We ran SevenNet-l3i5 (machine-learned potential) on uranium monoantimonide (Fm-3m) and found that its volume is 30 Å3/atom. As measured, USb (Fm-3m) has a volume of 29.45 Å³/atom (diffraction).

When Ni2In (Pnma) (+1.5% uniaxial strain along [001]) is calculated with DFT-r2SCAN, the volume is 14 Å3/atom. Experimentally, unstrained Ni2In (P63/mmc) has a volume of 13.56 Å³/atom (diffraction).

When GaAlB2As4 (Amm2) is calculated with DFT-HSE06, the volume is 18 Å3/atom.

When Pb5CdS6 (P-3m1) (at 2 GPa) is calculated with DFT-r2SCAN, the volume is 25 Å3/atom.